Simulation summary

* TlScO2 [Ima2, no. 46]: PBEsol mean atomic volume 17.6 Å^3/atom
* ordered Sn0.6Ge0.4 [Cm, no. 8], shear strain of +3.6% between the [100] and [010] directions: LDA DOS within ~0.2 eV of EF 0.431 states/eV per atom
* BiSb3S3Te3 [Imm2, no. 44]: MACE-MPA-0 (machine-learned potential) (remark: doubtful: it relaxed to a cell whose proportions differ from the given one's by over 8%) lowest zone-center optical phonon frequency (negative if imaginary) -90.74 1/cm
* YAB (YAl3B4O12), at a pressure of 12 GPa: HSE06 theoretical band gap 7.53 eV [experimental value: YAl3B4O12 (R32) at ambient pressure: optical gap 7.5 eV (ultraviolet transmission cutoff)]
* Mo8Cr [I4/mmm, no. 139]: PBEsol mean atomic volume 14.9 Å^3/atom
* V2NbCu3 [P4/mmm], on the lattice of V2NbIr3: r²SCAN DOS within ~0.2 eV of EF 1.175 states/eV per atom, polycrystalline shear modulus in the Voigt-Reuss-Hill approximation 45.41 GPa, VRH Young's modulus 121.3 GPa, elastic constant C11 157.2 GPa, elastic constant C12 88.59 GPa, elastic constant C13 113.5 GPa
* Zr2PdSi2 [P4/mbm, no. 127]: SOGGA total-energy difference E − E_C2/m 20.67 meV atom⁻¹
* ordered Ba3Sn0.5Si0.5O [P4/mmm, no. 123]: LDA E_f -1.45 eV per atom
* dipotassium hexachlororuthenate [P-3m1, no. 164]: r²SCAN DOS within ~0.2 eV of EF 0.475 states/eV per atom, spin polarisation near the Fermi level -100 %
* RhSn4 [P3_121, no. 152], +2% biaxial strain in (11-20), no Poisson relaxation: r²SCAN DOS within ~0.4 eV of EF 0.301 states/eV per atom, total energy per atom referenced to zero strain 10.37 meV atom⁻¹, average in-plane normal stress (+ tensile, − compressive) 3.406 GPa
* ordered Sb0.5P3.5Al3 [R3m, no. 160]: r²SCAN DOS within ~0.4 eV of EF 0.206 states/eV per atom
* 1T-PtS2 [P-3m1], +2% biaxial strain in the (10-10) plane: r²SCAN+D3(BJ) directionally averaged hole effective mass (harmonic mean) 0.506 m_0, total energy per atom referenced to zero strain 5.271 meV atom⁻¹, average in-plane normal stress (+ tensile, − compressive) 2.237 GPa
* palladium monosilicide [F-43m, no. 216]: SCAN+rVV10 E_f -0.02 eV per atom [experimental value: PdSi (Pnma): formation enthalpy -57.8 kJ/mol]
* U2PtC2 [I4/mmm, no. 139]: LDA E_f -0.22 eV per atom
* BaVBr6 [R-3, no. 148]: LDA+U magnetization M 0.12 μ_B/atom
* xenon [P6_3/mmc, no. 194], ε_biax = -2.4% in the (0001) plane: HSE06+D3 mean atomic volume 69.6 Å^3/atom